First-principles data

Q: What does DFT (PBEsol) give for Hf3 O8 Si1 (P2/m) (at p = 4 GPa)?
A: The V/N is 11.1 Å3/atom.

Task: estimate the DFT (PBE) result for Al1 Au1 I6 K2 (P4/mmm) (at p = 6 GPa).
Answer: V/N 33.0 Å3/atom

Task: estimate the MACE-MPA-0 (machine-learned potential) result for N1 Ta1 (P63mc) (remark: doubtful: it relaxed to a cell whose proportions differ from the given one's by over 8%).
Answer: V/N 12.7 Å3/atom
As measured, N1 Ta1 (P6/mmm) has a volume of 11.31 Å³/atom (diffraction).

Task: estimate the GFN1-xTB (tight binding) result for S1 Se7 W4 (Cm).
Answer: V/N 18.6 Å3/atom

Task: estimate the GFN1-xTB (tight binding) result for C6 Si5 Sn1 (C2) (at p = 15 GPa).
Answer: V/N 10.8 Å3/atom

Task: estimate the rigid-ion Morse (force field) result for Ge2 O6 Sn1 (C222).
Answer: V/N 19.2 Å3/atom

Task: estimate the MACE-MPA-0 (machine-learned potential) result for Ga2 In1 O6 Sc1 (R3) (at p = 12 GPa).
Answer: V/N 10.5 Å3/atom

Task: estimate the rev-vdW-DF2 result for Cu1 O4 Sn3 (P4mm) (+3% (001) biaxial strain).
Answer: V/N 17.2 Å3/atom

Q: What does SevenNet-l3i5 (machine-learned potential) give for ZrPb3 (I4/mmm)?
A: The V/N is 27.5 Å3/atom.

Q: What does LAK give for YSc2N3 (I4/mmm) (+1.6% biaxial strain in the (001) plane)?
A: The V/N is 13.2 Å3/atom.

Q: What does DFT-LDA give for Ir1 Mn1 (P4/mmm) (+1.2% (001) biaxial strain)?
A: The V/N is 12.5 Å3/atom.
In experiments on unstrained Ir1 Mn1 (P4/mmm), the volume is 13.53 Å³/atom (diffraction).

Task: estimate the PBEsol+D3(BJ) result for MgO (Fm-3m).
Answer: V/N 9.1 Å3/atom
When MgO (Fm-3m) is measured, the volume is 9.33 Å³/atom (diffraction).

Task: estimate the DFT (PBE) result for In4SeS3 (Pm) (remark: doubtful: it relaxed to a cell whose proportions differ from the given one's by over 8%).
Answer: V/N 26.8 Å3/atom

Q: What does MS2 give for ZrS2 (Fm-3m)?
A: The V/N is 20.3 Å3/atom.

Task: estimate the DFT (PBEsol) result for Ca1 Ni2 P2 (I4/mmm) (uniaxial [001] strain of +1.2%).
Answer: V/N 13.9 Å3/atom

Q: What does SevenNet-l3i5+D3(BJ) (machine-learned potential) give for 3C-SiC (F-43m)?
A: The V/N is 10.3 Å3/atom.
As measured, it has a volume of 10.35 Å³/atom (diffraction).

Q: What does DFT (PBEsol) give for Ti4MoCAs4 (P3m1)?
A: The V/N is 14.9 Å3/atom.

Q: What does DFT-LDA give for Cu2 Fe1 S4 Sn1 (Fmm2) (+1.5% (100) biaxial strain)?
A: The V/N is 18.7 Å3/atom.
In experiments on unstrained Cu2 Fe1 S4 Sn1 (P-42m), the volume is 19.84 Å³/atom (diffraction).

Task: estimate the PBE+U result for As2 K2 Ni1 O7 (P21212).
Answer: V/N 17.1 Å3/atom

Task: estimate the EAM (force field) result for Mo1 Ti1 (Cmmm) (remark: doubtful: it relaxed to a cell whose proportions differ from the given one's by over 8%).
Answer: V/N 16.5 Å3/atom

Task: estimate the PET-OMat-S (machine-learned potential) result for WMn3Zn4 (P4/mmm).
Answer: V/N 14.1 Å3/atom

Task: estimate the PET-OMat-S (machine-learned potential) result for Al1 Ga1 N2 (Pmn21).
Answer: V/N 11.2 Å3/atom

Q: What does DFT (PBE) give for Rb2KCrF6 (Fm-3m)?
A: The V/N is 18.0 Å3/atom.
As measured, Rb2KCrF6 (Fm-3m) has a volume of 17.14 Å³/atom (diffraction).

Q: What does PBE+U give for Co2 Fe1 O4 (Imma)?
A: The V/N is 10.3 Å3/atom.